Computed values

We ran r2SCAN on LaPt$_{2}$Ga (space group No. 166) and found that its phonon-limited resistivity at 300 K is 21.2 μΩ cm.

We ran PBEsol on ordered Mo$_{0.375}$W$_{0.625}$ (space group No. 65) and found that its phonon-limited resistivity at 300 K is 5.6 μΩ cm.

We ran r2SCAN on Ag$_{2}$Cu (space group No. 194) (at the lattice parameters of Pt$_{2}$Cu) and found that its phonon-limited resistivity at 300 K is 2.1 μΩ cm.

We ran r2SCAN on YCuZnAl (space group No. 160) and found that its phonon-limited resistivity at 300 K is 23.2 μΩ cm.

When Ti$_{4}$SnC$_{2}$Se (space group No. 187) is calculated with PBEsol, the phonon-limited resistivity at 300 K is 24.3 μΩ cm.

We ran r2SCAN on ordered Cu$_{3}$Al$_{0.5}$Ga$_{0.5}$ (space group No. 187) and found that its phonon-limited resistivity at 300 K is 4.7 μΩ cm.

When BaSrCuZn (space group No. 160) is calculated with r2SCAN, the phonon-limited resistivity at 300 K is 37.4 μΩ cm.

We ran r2SCAN on VWGe$_{2}$Si$_{2}$ (space group No. 99) and found that its phonon-limited resistivity at 300 K is 19.4 μΩ cm.

We ran PBEsol on Y4GaPS2 (space group P2/m) and found that its phonon-limited resistivity at 300 K is 32.2 μΩ cm.

When YSc$_{3}$C$_{2}$Se$_{2}$ (space group No. 156) (at the lattice parameters of YSc$_{3}$C$_{2}$S$_{2}$) is calculated with PBEsol (remark: doubtful), the phonon-limited resistivity at 300 K is 43.4 μΩ cm.

When NiGe2 (space group Pnnm) (on the lattice of PtGe2) is calculated with r2SCAN, the phonon-limited resistivity at 300 K is 32.2 μΩ cm.

We ran r2SCAN on TiV2Ga4 (space group I4/mmm) (remark: doubtful) and found that its phonon-limited resistivity at 300 K is 40.2 μΩ cm.

When YIn$_{3}$ (space group No. 194) is calculated with r2SCAN, the phonon-limited resistivity at 300 K is 37.6 μΩ cm. Experiment gives YIn3 (Pm-3m) a resistivity of 8 μΩ cm (single crystal, 295 K, four-wire resistance).

When ZrNbC$_{2}$ (space group No. 166) is calculated with r2SCAN, the phonon-limited resistivity at 300 K is 23.0 μΩ cm. As measured, Zr0.5Nb0.5C (alloy, Fm-3m) has a resistivity of 68 μΩ cm (before irradiation).

When Zr$_{2}$Si (space group No. 194) is calculated with PBEsol, the phonon-limited resistivity at 300 K is 35.5 μΩ cm. Experiment gives Zr2Si (tetragonal, I4/mcm) a resistivity of 49.4 μΩ cm.

We ran r2SCAN on ScHfB$_{4}$ (space group No. 71) and found that its phonon-limited resistivity at 300 K is 6.8 μΩ cm.